Calculated properties

When SiO2 (P3221) is measured, the highest zone-centre phonon is 1157 cm⁻¹ (1.5 K, infrared reflectivity fit). At the BKS (force field) level, alpha-quartz SiO2 (space group P3221) (remark: without LO-TO splitting) shows an ω_max(Γ) of 1228 cm⁻¹. At the WC level, MgGa2Sb2 (space group R-3m) (remark: without LO-TO splitting) shows an ω_max(Γ) of 251 cm⁻¹.